Task: estimate the HSE06@PBE result for a sheet of As2Se3 (+2.4% biaxial strain in its plane).
Answer: electron affinity χ 3.45 eV

Q: What does DFT-r2SCAN give for NiAg$_2$ (space group Immm, No. 71)?
A: The electronic density of states near the Fermi level (within about 0.2 eV) is 0.623 states/eV per atom and the ⟨v$_F$⟩ is 4.555 10⁵ m/s.

Task: estimate the DFT-PBEsol result for GaAlN2 (space group P3m1) (+2% biaxial strain in the (0001) plane, other dimensions held).
Answer: directionally averaged hole effective mass (harmonic mean) 0.596 m₀, energy relative to the unstrained structure 12.66 meV per atom and direction-averaged in-plane stress σ$_{ip}$ (positive for tension) 9.072 GPa

Q: What does DFT-PBEsol give for yttrium oxytelluride (space group I4/mmm, No. 139) (+2% equibiaxial strain in (001)) (remark: without LO-TO splitting)?
A: The highest optical phonon frequency at Γ is 491 cm⁻¹.

Task: estimate the MACE-MPA-0 (machine-learned potential) result for AuMg$_3$ (space group P$\bar{6}$m2, No. 187).
Answer: cell volume per atom 21.3 Å³/atom
When AuMg3 (P-3c1) is measured, the volume is 19.96 Å³/atom (diffraction).

Task: estimate the revPBE result for antiperovskite Fe$_3$RhN (space group Pm$\bar{3}$m, No. 221).
Answer: electronic density of states near the Fermi level (within about 0.2 eV) 0.776 states/eV per atom, spin polarisation near the Fermi level -53.77 % and largest local spin magnetic moment μ$_{spin}$ 2.698 μ_B

Task: estimate the DFT-PBEsol result for Cs$_2$PtBr$_3$F$_3$ (space group Fmm2, No. 42).
Answer: ΔE$_f$ -1.65 eV per atom

Q: What does HSE06@PBE give for a sheet of In5GaSe6 (remark: doubtful)?
A: The ionization energy is 6.40 eV.

Q: What does PET-OMat-S (machine-learned potential) give for GaAlNAs (space group P3m1, No. 156)?
A: The ΔE$_f$ is -0.35 eV per atom.

Q: What does WC give for sulvanite-type copper vanadium selenide?
A: The cell volume per atom is 21.0 Å³/atom.

Q: What does DFT (LDA) give for Sr$_2$TiNbO$_6$ (space group P4/mmm, No. 123)?
A: The lattice parameter along the a axis is 5.540 angstrom, the unit cell dimension c is 3.932 angstrom, the volumetric mass density is 5.669 g cm⁻³ and the mean nearest-neighbor separation is 2.116 angstrom.

Task: estimate the DFT-PBEsol result for gadolinium oxyselenide (space group I4/mmm, No. 139).
Answer: cell volume per atom 17.7 Å³/atom
Measurements on Gd2O2Se (P-3m1) find a volume of 17.81 Å³/atom (diffraction).